Simulation summary

Task: estimate the r²SCAN result for tetragonal MgZnGeSe₄ (I4̄, no. 82) (remark: without LO-TO splitting).
Answer: highest zone-center phonon 284 cm-1

Q: What does r²SCAN give for half-Heusler HfPtGe (+1.2% uniaxial strain along [001]) (remark: without LO-TO splitting)?
A: The highest zone-center phonon is 181 cm-1.

Q: What does HSE give for InGaPSb (P21/m) (on the lattice of InAlPSb) (remark: without LO-TO splitting)?
A: The highest zone-center phonon is 331 cm-1.

Task: estimate the r²SCAN result for trigonal CrHfWN₃ (P3m1, no. 156) (remark: without LO-TO splitting).
Answer: highest zone-center phonon 640 cm-1

In experiments on NaBr (Fm-3m), the highest zone-centre phonon is 135 cm⁻¹ (film, far-infrared transmission).
Q: What does GGA-PBEsol give for rock-salt sodium bromide (Fm3̄m, no. 225) (remark: without LO-TO splitting)?
A: The highest zone-center phonon is 137 cm-1.

Q: What does PET-MAD-S 1.6 (machine-learned potential) give for hexagonal BiTeF (P6₃mc, no. 186) (remark: without LO-TO splitting)?
A: The highest zone-center phonon is 213 cm-1.

Q: What does r²SCAN give for NiCuSn4 (P4/mmm) (+2.4% shear strain between [110] and [001]) (remark: without LO-TO splitting)?
A: The highest zone-center phonon is 171 cm-1.

Task: estimate the GGA-PBEsol result for tetragonal CdHgTe₂ (I4̄2d, no. 122) (remark: without LO-TO splitting).
Answer: highest zone-center phonon 151 cm-1